First-principles data

Q: What does HSEsol give for MnGaAl intermetallic [No. 38]?
A: The density of states within about 0.4 eV of the Fermi energy is 0.313 states/eV per atom, the spin polarisation of the electronic states near the Fermi level is -15.17 % and the largest on-site spin moment is 3.132 μB.

Task: estimate the HSE result for Ta8Nb2C5 [P-1].
Answer: density of states within about 0.4 eV of the Fermi energy 0.217 states/eV per atom

Q: What does MACE-MPA-0 (machine-learned potential) give for a C_{N} center (site 3 of 7) in yttrium scandium indium nitride (YSc5InN7) [No. 8] (1 in 28)?
A: The substitution energy is 3.17 eV.

Q: What does GGA-PBEsol give for the (110) surface of Ta3Pt4 [I4/mmm] (4.7 Å film)?
A: The E_surf is 2.06 J m⁻².

Q: What does HSE give for Ti4Ir7Ge6 [Im-3m] (remark: doubtful: the average over energy may be far from the value at the Fermi level itself, and can even change the other way)?
A: The density of states within about 0.4 eV of the Fermi energy is 0.491 states/eV per atom.

Task: estimate the r²SCAN result for ordered Hf2CSi0.5Ge0.5 [No. 187].
Answer: density of states within about 0.4 eV of the Fermi energy 0.343 states/eV per atom

Task: estimate the OFR2 result for a Te_{i}^{×} center in ordered Cd0.25Hg0.5Zn0.25Te [No. 1] (32-atom cell, from the pure elements) (remark: doubtful: it includes the strain energy of another functional's geometry).
Answer: ΔEf 1.20 eV

Task: estimate the PBEsol+DMFT result for Pt3Ni5 [P4/mmm].
Answer: largest persistent d-electron local moment in the paramagnet 0.352 μB, max. d-shell μ_inst 1.069 μB and QP mass enhancement 1.869

Task: estimate the SCAN+rVV10 result for a 2D sheet of ScOBr [No. 59] (3 layers).
Answer: ionization potential (IP) 7.62 eV

Q: What does r2SCAN+D3(BJ)-ATM give for a (100) slab of titanium vanadium oxide (TiVO4) [No. 51] (5.7 Å film)?
A: The E_surf is 0.82 J m⁻².

Task: estimate the HSE result for a (010) slab of iridium boride (Ir3B2) [No. 43] (6.0 Å film).
Answer: density of states within about 0.2 eV of the Fermi energy 0.515 states/eV per atom

Q: What does HSE give for a slab model of the (001) surface of sodium titanium oxide (Na2TiO3) (about 8 Å thick, with Li for the outermost Na)?
A: The electron affinity (EA) is 2.05 eV.

Q: What does r²SCAN give for a Sr_{La}^{×} center in SrLaPSe [No. 160] (28-atom cell, from the pure elements)?
A: The ΔEf is 1.95 eV.

Task: estimate the HSE result for the (11-20) surface of Cd4ZnO5 [R3m] (7.0 Å film).
Answer: theoretical Eg 1.89 eV
In experiments on Cd0.8Zn0.2O (alloy, Fm-3m), the optical gap is 2.52 eV (film, Optical gap).

Q: What does GGA-PBEsol give for Zr4Ta2SiC4 [No. 12]?
A: The volume is 14.3 Å³/atom.

Q: What does GGA-PBEsol give for ordered AlTe0.25S0.75 [No. 221]?
A: The volume is 19.1 Å³/atom.